Computed values

The (11-20) surface of MgHgZnTe3 (P3m1) (9.0 Å film) was studied in GGA-PBEsol, where its ionisation energy equals 5.29 eV.
the AsGa$_{6}$P$_{5}$(100) surface (#5) (d$_{slab}$ = 11.8 Å) was studied in HSE06@PBE, where its ionisation energy equals 5.66 eV.
A nitrogen substitutional on oxygen (N$_{\mathrm{O}}$) in a sheet of OTl$_{2}$ (6.25% N doping) was studied in r²SCAN, where its ionisation energy equals 4.80 eV.
Within GGA-PBEsol, the chalcopyrite AlCuSe$_{2}$(110) surface (d$_{slab}$ = 3.9 Å) is found to have an ionisation energy of 5.86 eV.
The (10-10) surface of Zn2SSe (P63mc) (6.8 Å film) was studied in GGA-PBE, where its ionisation energy equals 5.64 eV.
the BrClRb$_{2}$(110) surface (#123) (d$_{slab}$ = 5.8 Å) was studied in PBE0@PBE, where its ionisation energy equals 6.76 eV.
Within GGA-PBEsol, the ferroelectric orthorhombic HfO$_{2}$(100) surface (d$_{slab}$ = 7.8 Å) is found to have an ionisation energy of 7.22 eV.
Within PBE+D4, the I$_{2}$Sr(100) surface (#62) (d$_{slab}$ = 18.9 Å) is found to have an ionisation energy of 6.28 eV.
Within PBE0@PBE, a sheet of SiH (P-3m1) (3 layers) is found to have an ionisation energy of 5.87 eV.
the Al$_{2}$NP(11-20) surface (#160) (d$_{slab}$ = 7.0 Å) was studied in DFT-LDA, where its ionisation energy equals 5.37 eV.
An ultrathin sheet of α-SeSn (4-layer) was studied in optB88-vdW, where its ionisation energy equals 4.72 eV. When SeSn (orthorhombic (GeS-type, Pnma)) is measured, the ionisation energy is 4.92 eV ((100) face, XPS secondary cut-off).
A two-dimensional structure of GeBiSbTe4 was studied in LAK, where its ionisation energy equals 5.16 eV.
the chalcopyrite AgGaS$_{2}$(110) surface (d$_{slab}$ = 6.0 Å) was studied in revPBE, where its ionisation energy equals 5.89 eV.
the BeSe$_{2}$Zn(110) surface (#122) (d$_{slab}$ = 5.8 Å) was studied in PBEsol+D3(BJ), where its ionisation energy equals 5.99 eV.
The (11-20) surface of MgCdTe2 (R3m) (4.6 Å film) was studied in r²SCAN, where its ionisation energy equals 5.94 eV.
Within GGA-PBEsol, an ultrathin sheet of HSi$_{3}$ is found to have an ionisation energy of 4.86 eV.